Calculated properties

MnTa2O6 (C2/m) by GGA-PBEsol -> minimum optical phonon frequency ω_min at the Γ point (imaginary modes negative) -82.60 1/cm
γ-nickel(II) orthosilicate, -0.8% biaxial strain parallel to (110) by SevenNet-0 (machine-learned potential) -> strain energy E_s 1.150 meV per atom, mean in-plane stress σ_∥ (positive = tensile) -2.429 GPa
PbSn2ZnS4 (#8) by r2SCAN meta-GGA -> ε(0) 22
HfZrPtTe4S2 (#8) by vdW-DF-cx -> DOS near E_F (about ±0.4 eV) 0.346 states/eV per atom
Nb2B3 (Imm2) by GGA-PBEsol -> room-temperature resistivity 32 micro-ohm cm
MgZn6In (#187) by PET-OMAD-S (machine-learned potential) -> ΔH_f 0.0 eV per atom
AgZnCl3 (#36) by PET-MAD-S 1.6+D3(BJ) (machine-learned potential) -> ΔH_f -1.1 eV per atom
Cu2ZnSnS2Se2 (#5) by r²SCAN+D3(BJ) (remark: doubtful: it includes the strain energy of another functional's geometry) -> ΔH_f -0.5 eV per atom
Hf3Zr5S4 (Cm) by HSE06 hybrid DFT -> mean atomic volume 20 A^3/atom
Ca2LaTaO6 (#12) by r²SCAN+D3(BJ)-ATM (remark: without LO-TO splitting) -> highest Γ-point phonon frequency 780 1/cm
InAl2NAs2 (#71) by DFT-LDA -> mean atomic volume 15 A^3/atom
tantala (#59), 10 GPa by GGA-PBEsol (remark: without LO-TO splitting) -> highest Γ-point phonon frequency 1066 1/cm
Mg3Rh2Cu (#123) by r2SCAN meta-GGA -> DOS near E_F (about ±0.2 eV) 0.322 states/eV per atom, directionally averaged bare plasma frequency 5.404 eV, in-plane Drude plasma frequency 5.235 eV, Drude ħω_p (c-axis component) 5.729 eV, direction-averaged ρλ 12.37 10⁻¹⁶ Ω m², basal-plane ρλ 12.50 10⁻¹⁶ Ω m²
ZnAg (#141) by PBEsol+D3(BJ) -> mean atomic volume 15 A^3/atom [experimental value: ZnAg (Pm-3m): volume 15.72 Å³/atom (diffraction)]
Pt2B (#58) by MS-B86bl -> mean atomic volume 13 A^3/atom
MgZn4S4Se (#160) by r2SCAN meta-GGA -> m_h* (harmonic average over directions) 0.633 m0
Cd3Zn2Se2Te3 (#44), -1% biaxial strain parallel to (010) by GGA-PBEsol -> minimum optical phonon frequency ω_min at the Γ point (imaginary modes negative) 25.85 1/cm
Ti3SeS5 (R3), on the lattice of Zr3SeS5 by rVV10 -> minimum optical phonon frequency ω_min at the Γ point (imaginary modes negative) -92.27 1/cm
Nb2ZnGa5 (#65) by MS1 -> mean atomic volume 15 A^3/atom
Ag2CdSiSe3Te (#8), +1.5% biaxial strain parallel to (100) by HSE06 hybrid DFT -> lattice parameter along the a axis 8.477 Å, b lattice parameter 8.469 Å, unit-cell edge length c 7.542 Å, ρ 5.389 g/cc, average nearest-neighbor distance ⟨d_NN⟩ 2.470 Å, shortest Ag–neighbor distance in the first coordination shell 2.679 Å
NaHTe (#5) by r2SCAN meta-GGA (remark: doubtful) -> ΔH_f -0.5 eV per atom
CdBeZn2S4 (#156), +6.75% [1-100]/[0001] shear strain by HSE06 hybrid DFT -> theoretical minimum direct energy gap 2.913 eV
Mo2TaNbC4 (#25) by MACE-MPA-0 (machine-learned potential) (remark: without LO-TO splitting) -> highest Γ-point phonon frequency 568 1/cm
YRu2GeSi (#42) by rev-vdW-DF2 -> DOS near E_F (about ±0.4 eV) 0.524 states/eV per atom
K2HgBr2Cl2 (#12) by SOGGA -> mean electronic dielectric constant ε_∞ 3.373, static refractive index n(0) averaged over directions 1.836
Si6C4SnGe (#8) by r2SCAN meta-GGA -> ΔH_f 0.5 eV per atom
GaAl4AsSb4 (#160), +1.5% biaxial strain parallel to (0001) by HSE06 hybrid DFT -> theoretical minimum direct energy gap 0.376 eV, strain energy E_s 4.945 meV per atom, mean in-plane stress σ_∥ (positive = tensile) 1.861 GPa
Ca2MgTe3 (#9) by GGA-PBEsol -> theoretical minimum direct energy gap 2.769 eV
CsNa2Bi (#166) by PET-MAD-S 1.6 (machine-learned potential) -> mean atomic volume 39 A^3/atom
K4Na2AsP (P-6m2) by BEEF-vdW -> theoretical minimum direct energy gap 0.208 eV
cadmium aluminum selenide (#66) by HSE06 hybrid DFT -> ρ 4.714 g/cc, average nearest-neighbor distance ⟨d_NN⟩ 2.490 Å, lattice parameter along the a axis 6.244 Å, b lattice parameter 10.55 Å, unit-cell edge length c 10.31 Å, average of the 8 shortest interatomic distances from the Cd site 3.108 Å [experimental value: CdAl2Se4 (defect chalcopyrite, I-4): density 4.54 g/cm³]
Fe7Al2 (#164) by r²SCAN+SOC -> DOS near E_F (about ±0.2 eV) 0.510 states/eV per atom, highest spin moment of any atom 2.615 μ_B, largest single-atom μ_orb (magnitude) 0.067 μ_B